DFT results

Compound & Space group & measured & Functional & Calculated Eg [eV] \\
\hline
tetragonal caesium azide & P4/mmm & - & r²SCAN+rVV10 & 4.1 \\
monoclinic Tl2SnO3 & C2/m & - & DD-r²SCANH with spin-orbit coupling & 1.8 \\
cubic lanthanum(III) hydride & Fm-3m & optical gap = 1.87 eV & r²SCAN+rVV10 & 0.1 \\
monoclinic sodium hexachloropalladate & P21/c & - & HSE06+D3 & 2.8 \\
LaTaC2 & P4/nmm & - & DFT (r2SCAN) & 0.0 \\
trigonal Cs2LiAlCl6 & P-3m1 & - & hybrid DFT (HSE06) & 6.2 \\
AlO(OH) & Cmc21 & - & hybrid DFT (HSE06) & 7.2 \\
hexagonal LaAuSn & P63mc & - & DFT (r2SCAN) & 0.0 \\
Be2TeSe & R3m & - & hybrid DFT (HSE06) & 2.5 \\
spinel magnesium scandium selenide & - & band gap = 2.3 eV (powder, optical absorption) & hybrid DFT (HSE06) & 2.0 \\
α-PbO2-type germanium oxide & - & GeO2 (rutile, P42/mnm): band gap = 4.68 eV & DFT (r2SCAN) & 2.8 \\
monoclinic Ba(BrO3)2·H2O & C2/c & - & evGW0 & 8.1 \\
PbMg(BO3)2 & R-3 & - & hybrid DFT (HSE06) & 3.7 \\
GdNi4As2 & P42/mnm & - & DFT (r2SCAN) & 0.0 \\
tetragonal Cs2NaAgH4 & I-4 & - & hybrid DFT (HSE06) & 3.6 \\
trigonal CaSbAsO6 & P312 & - & hybrid DFT (HSE06) & 5.1 \\
monoclinic La2LuScO6 & C2/m & - & hybrid DFT (HSE06) & 5.5 \\
rhombohedral Ti3Au2C2 & R-3m & - & hybrid DFT (HSE06) & 0.0 \\
trigonal Sr2SCl2 & P-3m1 & - & GW (G0W0@r²SCAN) & 6.1 \\
monoclinic Ba2ScIn3O8 & P21/c & - & hybrid DFT (HSE06) & 4.1 \\
cubic Li3AgTe2 & Pn-3m & - & hybrid DFT (HSE06) & 1.8 \\
YAgSe2 & P212121 & - & hybrid DFT (HSE06) & 2.0 \\
tetragonal La4O4ICl3 & P4mm & - & hybrid DFT (HSE06) & 4.8 \\
LaIrSi & P213 & band gap = 0 eV (a metal, no gap) & DFT (r2SCAN) & 0.0 \\